DFT results

formula	symmetry	system	experiment	functional	remark	result
CV2	P-3m1	Y atom occupying a vanadium lattice site (Y_V), on 1 of 18 sublattice sites	-	HSE06	-	N(E) within ~0.4 eV of EF 0.394 states/eV per atom
ordered HfS0.5Se1.5	-	two-dimensional structure	-	rev-vdW-DF2	-	VBM depth below vacuum 6.0 eV
ordered Hf0.5Zr0.25Ti0.25N	P4/mmm	Pb atom occupying a Zr lattice site (Pb_Zr), on 1 of 4 sublattice sites	-	PBEsol	-	energy of substitution 8.1 eV
Li2FeBr4	Cmmm	neutral Br vacancy (4-fold site), 28-atom cell, from the pure elements	-	PBEsol	-	formation energy E_f 2.0 eV
Ca4Ag2ZnGa(11-20)	R-3m	slab thickness = 12.8 Å	-	WC	-	computed band gap 0.0 eV
Al2AsBi	I-42d	(110) surface, 10.6 Å film	-	rev-vdW-DF2	-	electron affinity χ 4.4 eV
SrY2F8	P4/mmm	neutral Y self-interstitial (Y_i), 33-site supercell	-	SCAN+rVV10	-	total spin magnetic moment of the cell 1 Bohr magnetons; maximum site-projected spin moment 0.270 Bohr magnetons
MnCo4(110)	I4/m	slab thickness = 11.6 Å	-	PBEsol	doubtful	work function 4.5 eV
Rh7Ga	Fm-3m	Zn atom occupying a Ga lattice site (Zn_Ga), on 1 of 4 sublattice sites	-	HSE12s	-	N(E) within ~0.4 eV of EF 0.653 states/eV per atom
ullmannite NiSbS(001)	-	slab thickness = 8.8 Å	-	LDA	-	work function 4.8 eV
Y3Ru2Ni	P4/mmm	-	-	r2SCAN	-	N(E) within ~0.4 eV of EF 0.490 states/eV per atom; isotropic shear modulus μ (Hill approximation) 48.57 GPa; Hill-averaged Young's modulus 126.6 GPa; C11 203.6 GPa; C12 60.13 GPa; C13 62.66 GPa
MoSTe	P3m1	neutral H interstitial (H_i), 36-site supercell	-	LDA	doubtful	total spin magnetic moment of the cell 0.000 Bohr magnetons; maximum site-projected spin moment 0.000 Bohr magnetons
TaAu5(10-10)	P-62m	slab thickness = 8.5 Å	-	PET-OMAD-S (machine-learned potential)	-	surface energy γ 1.5 J/m2
ordered PbS0.25Se0.75(001)	P21/m	slab thickness = 12.1 Å	-	PBEsol	-	VBM depth below vacuum 4.4 eV
ordered Sn0.25Si0.25Ge0.5	P3m1	Bi atom occupying a Ge lattice site (Bi_Ge) (site 2 of 8), on 1 of 24 sublattice sites	-	HSE06	doubtful: it includes the strain energy of another functional's geometry	energy of substitution 1.2 eV
Y3PdCu2(110)	P4/mmm	slab thickness = 9.7 Å	-	mBEEF	-	work function 3.3 eV
LaRhSb2	-	(100)-oriented film, ~13 Å thick, indexed on the ordered crystal's axes, outermost La replaced by Lu	-	HSE06	-	work function 4.1 eV
Y3Si(010)	Pnma	slab thickness = 4.5 Å	-	PBEsol	-	computed band gap 0.0 eV
Ru2GeSi	Fm-3m	(110) surface, 8.4 Å film	bulk RuSi0.5Ge0.5 (alloy, P213): band gap = 0.2 eV (electrical transport)	HSE06	-	computed band gap 0.0 eV
Po2Bi2S	R-3m	two-dimensional structure, 2-layer	-	r²SCAN+D3(BJ)	-	hole eff. mass (directional harmonic avg.) 0.249 m_e
laurionite-type HPbOI(010)	-	slab thickness = 4.2 Å	-	sX-LDA	-	electron affinity χ 2.9 eV
IrSbAs	-	(001)-oriented film, ~9 Å thick, indexed on the ordered crystal's axes, outermost As replaced by Bi	-	r2SCAN	-	N(E) within ~0.2 eV of EF 0.432 states/eV per atom
Zn2SiO4	I-42d	Cu substituting for Si, 1 in 4	-	r2SCAN	-	cell length a 7.037 Å; cell length c 6.536 Å; doped-site bond distance d_avg, averaged over the 4 nearest neighbours 1.826 Å; per-atom volume change ΔV/V0 1.716 %
Hf10VSnSb4	C2	W substituting for Hf (6-fold site), 1 in 20	-	HSE06	-	N(E) within ~0.4 eV of EF 0.547 states/eV per atom
Na2CdBr4	Cmmm	Rb atom occupying a Na lattice site (Rb_Na), on 1 of 8 sublattice sites	-	r²SCAN+rVV10	-	energy of substitution 0.1 eV
SnPt4Se10	P-3m1	S atom occupying a Se lattice site (S_Se) (site 5 of 5), S doping level: 2.5%	-	rVV10	doubtful: differences from other cells or methods may come from unequal k-meshes, smearings or other settings	N(E) within ~0.4 eV of EF 0.258 states/eV per atom
Fr2TeCl6	Fm-3m	-	-	PBEsol	-	atomic volume 33 Å^3/atom
SrLaCu2As2	P-3m1	Ta atom occupying a Sr lattice site (Ta_Sr), on 1 of 4 sublattice sites	-	r²SCAN+SOC	doubtful: it includes the strain energy of another functional's geometry	energy of substitution 4.9 eV
Pd2PtSn2	Cmc21	-	-	PBEsol	-	atomic volume 17 Å^3/atom
Sc2Sb(101)	P4/nmm	slab thickness = 11.0 Å	-	HISS+SOC	-	work function 2.7 eV
w-BN	P63mc	Cl atom occupying a N lattice site (Cl_N), on 1 of 36 sublattice sites	undoped BN (hexagonal, P63/mmc): band gap = 6.4 eV (approximate)	HSE06	-	computed largest energy gap near the Fermi level 4.798 eV; computed energy of the lowest unoccupied state relative to the highest occupied state 0.269 eV; total spin magnetic moment of the cell 2 Bohr magnetons; maximum site-projected spin moment 0.199 Bohr magnetons
LaScAl2	P4/mmm	-	-	PBEsol	-	N(E) within ~0.2 eV of EF 0.527 states/eV per atom; Fermi velocity averaged over the Fermi surface 4.009 10⁵ m/s